Calculated properties

With DFT (PBEsol), we obtain for neutral Y_Hf in YHfGe (space group P4/nmm, #129) (24-atom supercell, elemental reference states) a ΔEf of 0.49 eV.

With PET-OMAD-S (machine-learned potential), we obtain for Bi_Sn (6-fold site) in YV₆Sn₆ (space group P6/mmm, #191) (substituted fraction x = 1/18) an energy of substitution of 0.86 eV.

With r2SCAN meta-GGA, we obtain for YZn₄Ga₂(100) (space group Cmmm, #65) (film thickness 10.1 Å) a surface energy per unit area of 1.21 J m⁻².

With r2SCAN+D3(BJ), we obtain for Lu_In in InSiTe₃ (space group P3̄1m, #162) (substituted fraction x = 1/6) an energy of substitution of -2.71 eV.

Measurements on NaO3Cl (P213) find a volume of 14.12 Å³/atom (diffraction). Calculations on cubic NaO₃Cl with r2SCAN meta-GGA yield a volume per atom of 14.0 A^3/atom.

With HISS+SOC, we obtain for Rb₂AgNbS₄(010) (space group Fddd, #70) (film thickness 16.9 Å) a computed bandgap energy of 2.88 eV.

With HSE06 hybrid DFT, we obtain for Bi_Te in Sn₃Te₂S₂ (space group P1̄, #2) (substituted fraction x = 1/10) (remark: doubtful: it includes the strain energy of another functional's geometry) an energy of substitution of 0.67 eV.

With DFT (PBEsol), we obtain for Y₂RhPd (space group I4/mmm, #139) an incompressibility of 110 GPa.

Measurements on TaRh3 (Pm-3m) find a volume of 14.38 Å³/atom (diffraction). With PET-OMat-S (machine-learned potential), we obtain for TaRh₃ (space group P6₃/mmc, #194) a volume per atom of 14.8 A^3/atom.

Calculations on Sc₄Rh₂CuZn (space group R3̄m, #166) with r2SCAN+rVV10 (remark: doubtful: it includes the strain energy of another functional's geometry) yield a formation energy from the elements of -0.69 eV atom⁻¹.

With r2SCAN meta-GGA, we obtain for As substituting for P (site 1 of 2) in Al3P2Sb (space group P3m1) (1 in 18) an a-axis length of 4.037 Å, a unit-cell edge length c of 9.940 Å, a mean distance between the dopant and its 4 nearest neighbours of 2.482 Å and a volumetric strain based on volume per atom of 0.390 %.

With r2SCAN+D3(BJ), we obtain for Zn_Ga in Mg₂RuGa₃ (space group R3̄m, #166) (substituted fraction x = 1/12) an average DOS within approximately ±0.4 eV of the Fermi level of 0.364 states/eV per atom.

Calculations on the (110) surface of ThSb (space group Pm-3m) (10.8 Å film) with DFT (PBEsol) yield an average DOS within approximately ±0.2 eV of the Fermi level of 0.877 states/eV per atom.

Calculations on neutral Hᵢ in Sr₂Au₃Al₄Sb (space group P4̄m2, #115) (30-atom supercell, elemental reference states) with MS1 (remark: doubtful: it includes the strain energy of another functional's geometry) yield a ΔEf of 0.18 eV.

With r2SCAN+rVV10, we obtain for HfB₁₂(001) (space group Fm3̄m, #225) (film thickness 11.0 Å) an average DOS within approximately ±0.2 eV of the Fermi level of 0.144 states/eV per atom.

Calculations on Ti₃MoAl₂ (space group P3̄m1, #164) with r2SCAN+rVV10+SOC (remark: doubtful: it includes the strain energy of another functional's geometry) yield a formation energy from the elements of -0.42 eV atom⁻¹.

Calculations on ScZn₂ (space group P6₃/mmc, #194) with r2SCAN meta-GGA yield a computed bandgap energy of 0.00 eV.

With r2SCAN meta-GGA, we obtain for Ge_Ga in SrMgZnGa₂ (space group I4̄m2, #119) (substituted fraction x = 1/10) an average DOS within approximately ±0.4 eV of the Fermi level of 0.355 states/eV per atom.

Calculations on a film, in (100) orientation, of YFe₄Ge₂ (about 7 Å thick, with silicon in place of the outermost germanium) with BEEF-vdW yield a workfunction of 4.72 eV.

Calculations on Ni_V (site 1 of 4) in ZrTiV₂N₄ (space group R3m, #160) (25% Ni-doped) with HISS yield a maximum spin magnetic moment on a single atom of 1.644 μB.

With HSE06 hybrid DFT, we obtain for the (001) surface of Ca2AsH (space group P4/nmm) (8.1 Å film) a computed minimum vertical band gap of 2.057 eV.

With HSE03, we obtain for Pb₂GeBr₆ (space group P3̄1m, #162) an electron effective mass of 0.39 m0.

Calculations on Nb_Al (site 3 of 3) in Al₄CO₄ (space group Cmc2₁, #36) (6.25% Nb-doped) with HSE06 hybrid DFT (remark: doubtful: differences from other cells or methods may come from unequal k-meshes, smearings or other settings) yield a maximum spin magnetic moment on a single atom of 0.877 μB.

With DFT-LDA, we obtain for the (110) surface of MgSc4Ag5 (space group P4/mmm) (9.4 Å film) a workfunction of 3.84 eV.